Simulation summary

| formula | symmetry | system | method | remark | result | experiment |
|---|---|---|---|---|---|---|
| SbSI | Pnma | +4.5% shear deformation between [010] and [100] | LDA | - | computed E$_g$ 1.3 eV | unstrained SbSI (Pnma): band gap 1.9 eV (powder, room-temperature diffuse reflectance) |
| ScBiSb$_2$Se$_2$Te$_4$ | - | nanosheet, uniaxial strain ε$_{xx}$ = +1.5%, x ∥ shortest lattice vector | PBE | - | in-plane strain perpendicular to the loading direction -0.344 % | - |
| VSn$_2$PtS$_8$ | - | nanosheet, biaxial strain ε$_∥$ = +1.6% | PBE | - | workfunction 6.0 eV | - |
| InAlO$_3$ | C2/m | - | HSE06@PBE | - | computed lowest direct band-gap energy E$_{dir}$ 3.585 eV | - |
| Bi$_2$O$_2$Se | I4/mmm | - | PET-MAD-S 1.6 (machine-learned potential) | without LO-TO splitting | highest phonon wavenumber at q = 0 (without LO–TO splitting) 426 cm-1 | - |
| rutile (TiO$_2$) | - | uniaxial [100] strain of -1% | HSE06 | - | computed E$_g$ 3.4 eV | unstrained TiO2 (rutile, P42/mnm): band gap 3.0 eV |
| Fe3CoPtNi | P3m1 | - | LDA | - | max. atomic spin moment m$_s$ 2.426 μB | - |
| Ti$_4$Nb$_2$CN$_5$ | P$\bar{3}$m1 | - | MACE-MPA-0 (machine-learned potential) | - | elastic constant C$_{44}$ 153.7 GPa; Voigt-Reuss-Hill Poisson ratio ν$_{VRH}$ 0.237; longitudinal acoustic velocity (polycrystalline average) 9.120 km s⁻¹; polycrystalline transverse sound velocity 5.354 km s⁻¹; Debye temperature from elastic constants 819.2 K | - |
| defect chalcopyrite HgAl$_2$Se$_4$ | I$\bar{4}$ | biaxial ε$_∥$ = -3%, (110) plane | PBEsol | - | c-axis length 10.46 angstrom; mass density 5.546 g/cm3; mean distance to the closest neighbouring atom 2.424 angstrom; shortest Se–neighbor distance in the first coordination shell 2.383 angstrom; longest Se bond length in the first coordination shell 2.650 angstrom; out-of-plane strain normal to (110) 2.333 % | HgAl2Se4 (spinel, Fd-3m): density 6.06 g/cm³ (metastable high-pressure phase, X-ray density); unstrained HgAl2Se4 (I-4): c = 10.74 Å |
| NiPd$_3$Ge$_4$ | Pm | - | PBEsol | - | volume per atom 15 A^3/atom | - |
| wurtzite CuI | - | - | PBE | - | computed E$_g$ 1.2 eV | CuI (γ, F-43m): band gap 3.1 eV (direct) |
| wurtzite AlP | - | - | r2SCAN | - | volume per atom 20 A^3/atom | - |
| Al$_5$P$_3$As$_2$ | R3m | +4.5% (0001) biaxial strain, out-of-plane dimension fixed | PBEsol | - | electron band mass 0.34 m_e | - |
| BaAlGe | P-6m2 | - | PBE | - | volume per atom 29 A^3/atom | - |
| Sr2RuNbO6 | P4/mmm | - | PW91 | - | magnetic moment per atom 0.1 Bohr magnetons per atom | - |
| RuCo$_3$Si$_4$ | R3 | biaxial ε$_∥$ = -1.5%, (0001) plane | PBE | - | volume per atom 11 A^3/atom | - |